{"compound": "orthorhombic Pb3CaSe4", "space_group": "Cmmm", "method": "G0W0@r2SCAN (with r2SCAN's spin-orbit coupling added)", "calculated direct bandgap E_g,dir (G0W0 with SOC) [eV]": 0.57, "calculated energy difference between the lowest direct and fundamental quasiparticle gaps (G₀W₀ including spin–orbit coupling) [eV]": 0.00}
{"compound": "orthorhombic La2SrO4", "space_group": "Pnma", "method": "DFT-r2SCAN", "K_0 [GPa]": 86}
{"compound": "tetragonal Ga3Ta5", "space_group": "I4/mcm", "method": "DFT-r2SCAN", "elongation of the Wulff shape": 1, "flatness of the equilibrium crystal shape": 1.064, "relative area of the most exposed facet family in the Wulff construction [%]": 36, "mean surface energy of the equilibrium morphology [J m⁻²]": 2.49, "formation energy of a 5 nm nanoparticle [eV per atom]": -0.014, "particle sphericity from the Wulff construction": 0.98}
{"compound": "monoclinic Al2GaN3", "space_group": "Cm", "method": "DD-r2SCANH with spin-orbit coupling", "calculated E_gap [eV]": 5.52, "measured": "Al2GaN3 (alloy, P63mc): band gap = 4.87 eV (film, optical transmittance and reflectance)"}
{"compound": "gamma-Ca2GeO4", "method": "DFT-HSE06", "calculated smallest direct band-gap energy E_g,dir [eV]": 5.57, "calculated band gap including spin-orbit coupling [eV]": 5.46, "crystallographic density D_x [g/cm3]": 3.54, "signed distance to the hull of all other phases (positive above) [meV atom⁻¹]": -44, "measured": "density = 3.53 g/cm³ (γ, olivine type)"}
{"compound": "MnRuSb6", "space_group": "C2/m", "method": "DFT-r2SCAN", "ΔE_f [eV per atom]": -0.16}
{"compound": "(211) tetragonal Cu2BiO4 surface", "space_group": "I4_1/a", "method": "r2SCAN+rVV10", "E_vac − E_VBM [eV]": 5.43}
{"compound": "rhombohedral LaBa4O5", "space_group": "R-3m", "method": "DFT-r2SCAN", "K_0 [GPa]": 84}
{"compound": "D03 Fe3Co", "space_group": "Fm-3m", "method": "DFT-r2SCAN", "specific surface energy of the easiest face in its most favourable termination [J m⁻²]": 2.60, "Φ (lowest-energy face, lowest-energy termination) [eV]": 4.89}
{"compound": "(221) A15 Mo3Si surface", "method": "DFT-PBEsol", "E_surf [J m⁻²]": 3.20}
{"compound": "Ag3Sn2Si3P6", "space_group": "I-43m", "method": "r2SCAN+rVV10", "crystallographic density D_x [g/cm3]": 4.96, "signed distance to the hull of all other phases (positive above) [meV atom⁻¹]": -58, "cohesive energy E_c [eV per atom]": 3.90}
{"compound": "wolframite InTaO4", "space_group": "P2/c", "method": "a fit to the RPA's screening (on r2SCAN's bands)", "screening parameter [Å⁻¹]": 1.43}
{"compound": "(101) fct PtCo surface", "method": "DFT-r2SCAN", "DFT-r2SCAN adsorption energy of atomic oxygen [eV]": 0.108}
{"compound": "monoclinic NiAg2F4", "space_group": "P2_1/c", "method": "DFT-HSE06", "calculated E_gap [eV]": 2.61}
{"compound": "tetragonal AlIn2AgSb2Te2", "space_group": "P-4m2", "system": "neutral tellurium vacancy defect, tellurium-rich environment", "method": "r2SCAN+rVV10", "defect formation energy [eV]": 2.21}
{"compound": "(1-10) triclinic In7PdSe20 surface", "space_group": "P1", "method": "r2SCAN+rVV10", "E_surf [J m⁻²]": 0.15}